Simulation summary

Calculations on fluorite-type platinum dialuminide (biaxially strained by +2% in the (001) plane) with GGA-PBEsol yield a lowest optical phonon at the zone centre (negative if imaginary) of 230.1 cm⁻¹.

With r²SCAN, we obtain for GaAl6PAs6 [Imm2] (remark: doubtful: it includes the strain energy of another functional's geometry) a formation energy of -0.61 eV per atom.

Calculations on Si$_{2}$GeN$_{4}$ [No. 11] (under biaxial strain of +2.4% in the (100) plane, other dimensions fixed) with GGA-PBEsol yield a mean distance to the nearest neighbour of 1.773 Å, a shortest distance from Si to its first shell of neighbours of 1.748 Å and a longest distance from Si to its first shell of neighbours of 1.788 Å.

Calculations on B20 nickel monosilicide (+4.5% uniaxial deformation along [110]) with GGA-PBE yield a density of states within about 0.2 eV of the Fermi level of 0.317 states/eV per atom, an energy relative to the unstrained cell of 6.674 meV/atom and a uniaxial stress, positive in tension of 3.795 GPa.

Calculations on GaIn$_{4}$NAs$_{4}$ [No. 119] with GGA-PBEsol yield a formation energy of -0.08 eV per atom.

Calculations on 3R-MoSSe [R3m] (+3% uniaxial strain along [11-20]) with PBE+D3(BJ) (remark: without LO-TO splitting) yield a highest zone-center phonon of 432 cm⁻¹. When MoSSe (Janus 2H-type monolayer, P3m1) is measured, the highest zone-centre phonon is 444 cm⁻¹ (monolayer, 10 K, Raman).

With PET-OMat-S (machine-learned potential), we obtain for InBAsSb [No. 160] a volume of 22.1 Å³ per atom.

With GGA-PBE, we obtain for MnNbZr [No. 74] (+1.6% uniaxial deformation along [001]) a volume of 17.3 Å³ per atom.

Calculations on TaBiTe$_{4}$ [No. 31] (biaxially strained by -0.8% in the (001) plane) with PBE+D3(BJ) yield a lattice constant a of 3.823 Å, a lattice constant b of 7.406 Å, a lattice constant c of 12.81 Å, a density of 8.242 g/cm³, a mean distance to the nearest neighbour of 2.820 Å and a shortest distance from Te to its first shell of neighbours of 2.710 Å.

Calculations on NbZrCaKO$_{6}$ [No. 216] with AM05 (remark: doubtful) yield a hole mass (harmonic mean over directions) of 1.353 m_e.

Calculations on AuCu9Ga2 [P3m1] (+1.6% biaxial strain in the (0001) plane) with PBE+D3(BJ) (remark: doubtful) yield a density of states within about 0.4 eV of the Fermi level of 0.323 states/eV per atom.

Calculations on elemental silicon-I with SCC-DFTB (tight binding) yield a longitudinal speed of sound in a polycrystal of 8.869 km/s, a transverse speed of sound in a polycrystal of 5.198 km/s and an elastic Debye temperature of 628.6 K. Experiment gives Si (Fd-3m) a longitudinal speed of sound of 8.97 km/s, a transverse speed of sound of 5.41 km/s and a Debye temperature of 645 K (compiled low-temperature limit).

With EAM (force field), we obtain for Ni$_{3}$Co [No. 166] (biaxially strained by +3% in the (0001) plane) a volume of 11.6 Å³ per atom.

Calculations on W3MoS8 [Imm2] (+1.5% shear strain between [100] and [010]) with PBE+D3(BJ) (remark: doubtful) yield an electron effective mass of 0.55 electron masses.

With rigid-ion Morse (force field), we obtain for SnGeSi$_{2}$O$_{8}$ [No. 47] (+1.5% uniaxial deformation along [010]) an energy relative to the unstrained cell of 2.120 meV/atom and a uniaxial stress, positive in tension of 4.710 GPa.

With GGA-PBEsol, we obtain for ZrHf$_{3}$CN$_{3}$ [No. 25] (biaxially strained by -3% in the (001) plane) a volume of 11.2 Å³ per atom.

With LDA, we obtain for Sn$_{4}$Cu$_{3}$Au$_{4}$Pd [No. 12] (-3.6% uniaxial deformation along [001]) a calculated band gap of 0.00 eV.

With r²SCAN, we obtain for Ti3Nb2C2N3 [Imm2] (-2.25% biaxial strain in the (001) plane, other dimensions held) a density of states within about 0.2 eV of the Fermi level of 0.377 states/eV per atom, an energy relative to the unstrained cell of 24.96 meV/atom and a mean in-plane stress, positive in tension of -17.79 GPa.

Calculations on AlGa3B4N4P4 [P-6m2] (+3% biaxial strain in the (0001) plane, other dimensions held) with PET-OMat-S+D3(BJ) (machine-learned potential) yield an energy relative to the unstrained cell of 43.02 meV/atom and a mean in-plane stress, positive in tension of 14.86 GPa.

With GGA-PBE, we obtain for SnSiO4 [P21] an electron effective mass of 0.59 electron masses.

Calculations on Nb$_{3}$Ta$_{2}$As$_{5}$ [No. 12] with TPSS (remark: doubtful: it includes the strain energy of another functional's geometry) yield a formation energy of -0.26 eV per atom.

Calculations on B2 nickel monoaluminide with SevenNet-0 (machine-learned potential) yield a longitudinal speed of sound in a polycrystal of 6.086 km/s, a transverse speed of sound in a polycrystal of 2.442 km/s and an elastic Debye temperature of 359.4 K.

With LDA, we obtain for PtPdI$_{4}$ [No. 7] a formation energy of -0.58 eV per atom.

Calculations on Co$_{7}$Fe [No. 35] (+1% uniaxial deformation along [010]) with EAM (force field) yield an energy relative to the unstrained cell of 0.982 meV/atom and a uniaxial stress, positive in tension of 2.817 GPa.